Simulation summary

## PtNi2Cu3 [Cm, monoclinic]
HSE results
computed E_g: 0.00 eV

## SrAg2Zn2 [P4/nmm], (100) surface, 6.7 Å film
HISS results
remark: doubtful
vacuum work function: 3.43 eV

## In3Al4P2As5 [Cm]
r²SCAN results
formation enthalpy: -0.53 eV atom⁻¹

## ErSeO3Cl [Pnma, orthorhombic], (010) surface, 3.5 Å slab
SevenNet-l3i5 (machine-learned potential) results
surface energy: 0.42 J m⁻²

## FeRh2In [Fm-3m], (110) surface, 8.7 Å film
HSE12s results
vacuum work function: 4.42 eV

## In7AlAs3Sb5 [P3m1, trigonal], Sn dopant on an Al site, 1 out of 4
SOGGA results
remark: doubtful: the moment doesn't fit the electron count, so bands are partly filled on this k-mesh
total spin moment per cell: 0.693 μ_B
largest atomic spin magnetic moment: 0.118 μ_B

## AlB2-type HfB2 [P6/mmm], Te substituting for B, 1 in 16
DFT-LDA results
remark: doubtful: it includes the strain energy of another functional's geometry
substitutional energy: 10.41 eV

## TaSiP, (100)-cut slab, around 8 Å in thickness, indices relative to the ordered structure's axes, outermost Ta exchanged for V
HSE results
computed E_g: 0.00 eV

## Sc3InSi4O14 [R-3m, rhombohedral]
rSCAN results
average electron effective mass: 0.66 m_0

## L12 PtNi3 [Pm-3m, cubic], Mo dopant on a Pt site, 1 out of 8
GGA-PBEsol results
near-Fermi-level density of states (DOS, window half-width ≈ 0.4 eV): 1.582 states/eV per atom
electron spin polarization in an energy window around E_F: -31.15 %
total spin moment per cell: 11.33 μ_B
largest atomic spin magnetic moment: 0.503 μ_B

## Sc2SbSe [Pnma, orthorhombic], (001) surface, 20.2 Å slab
r²SCAN results
surface energy: 1.34 J m⁻²

## pilsenite (Bi4Te3) [R-3m, rhombohedral], Sb dopant on a Bi site (6-fold site), 3.57% Sb doping
r²SCAN results
unit-cell edge length a: 4.463 Å
c lattice constant: 43.78 Å
average nearest-neighbor distance at the 6-coordinate dopant site: 3.133 Å
relative change in volume per atom: 0.026 %

## MgHg4STe4 [Imm2, orthorhombic], neutral S monovacancy, 50 atoms per supercell, pure elements as reference
PET-OMat-S (machine-learned potential) results
E_form: 1.34 eV

## Ca4PBr5 [C2/m], Sb substituting for P, 1 in 4
BLYP+D3 results
remark: doubtful: it includes the strain energy of another functional's geometry
substitutional energy: 1.01 eV

## FePd6Zn5 [C2/m, monoclinic], (100) surface, 19.6 Å slab
r²SCAN results
mean nearest-neighbor separation: 2.609 Å
z_max − z_min of the slab's atomic positions: 17.65 Å
shortest interatomic distance d_min: 2.548 Å

## In4P3As [I212121, orthorhombic]
r²SCAN results
unit-cell edge length a: 5.960 Å
cell length b: 5.961 Å
c lattice constant: 23.79 Å

## MgZn2HgSTe3 [Pm, monoclinic]
GGA-PBEsol results
formation enthalpy: -0.48 eV atom⁻¹

## PdNi3Ga3Al [R3, rhombohedral], neutral Ni-on-Al antisite defect, 32-site supercell
HSE results
near-Fermi-level density of states (DOS, window half-width ≈ 0.4 eV): 0.347 states/eV per atom

## HfZr5GaSb2 [Amm2, orthorhombic]
GGA-PBEsol results
near-Fermi-level density of states (DOS, window half-width ≈ 0.4 eV): 0.472 states/eV per atom

## Sc4SbS3 [P63/mmc, hexagonal], Pb dopant on a Sb site, 1 out of 6
r2SCAN+rVV10 results
remark: doubtful: it includes the strain energy of another functional's geometry
substitutional energy: 1.34 eV

## SrBiO3 [R3, rhombohedral]
HSE results
volume per atom: 16.4 Å3/atom
measured: SrBiO3 (P21/c): volume = 15.38 Å³/atom (diffraction)

## Pd6Cu5Ge, (010)-cut slab, around 13 Å in thickness, indices relative to the ordered structure's axes, outermost Cu exchanged for Ag
HSE results
computed E_g: 0.00 eV

## MgIr4Zn2Ga [P4/mmm], neutral Zn vacancy (site 1 of 2), 32-atom cell
GGA-PBEsol results
near-Fermi-level density of states (DOS, window half-width ≈ 0.4 eV): 0.733 states/eV per atom

## Ca2Ir3AuGe4 [P-4m2], neutral Xe interstitial, 30-atom cell
HSE results
near-Fermi-level density of states (DOS, window half-width ≈ 0.4 eV): 0.333 states/eV per atom

## MgGeP2O8 [C2/m, monoclinic]
r²SCAN results
unit-cell edge length a: 7.676 Å
cell length b: 5.141 Å
c lattice constant: 6.362 Å

## InGaAl3P5 [Imm2, orthorhombic]
sX-LDA results
computed E_g: 1.83 eV

## Ti3SiO8 [Pm, monoclinic], Bi dopant on a Ti site (site 3 of 3), 1 out of 6
r2SCAN50 results
remark: doubtful
computed widest band gap in the vicinity of the Fermi level: 4.015 eV

## Li2BaSrSb2 [P-3m1], (11-20) surface, 12.1 Å film
GGA-PBEsol results
computed lowest direct band-gap energy E_dir: 0.929 eV

## filled skutterudite BaFe4Sb12
r²SCAN results
near-Fermi-level density of states (DOS, window half-width ≈ 0.4 eV): 0.420 states/eV per atom
electron spin polarization in an energy window around E_F: -86.96 %
largest atomic spin magnetic moment: 0.838 μ_B

## Ca3W2N6 [I4/mmm, tetragonal], (101) surface, 3.8 Å slab
r²SCAN results
mean nearest-neighbor separation: 2.010 Å
z_max − z_min of the slab's atomic positions: 3.437 Å
shortest interatomic distance d_min: 1.808 Å

## V2Mn3CoSi2 [R3m, rhombohedral], (11-20) surface, 3.9 Å slab
r²SCAN results
remark: doubtful
mean nearest-neighbor separation: 2.372 Å
z_max − z_min of the slab's atomic positions: 2.296 Å
shortest interatomic distance d_min: 2.299 Å

## CsVS2 [C2/c], (001) surface, 10.3 Å film
PET-OMat-S (machine-learned potential) results
surface energy: 0.57 J m⁻²